| compound | space group | theory | formation energy per atom [eV per atom] | lab value |
|---|---|---|---|---|
| C14 ZrMn2 | P63/mmc | PBEsol | -0.23 | formation enthalpy -74.1 kJ/mol (powder, high-temperature direct synthesis calorimetry) |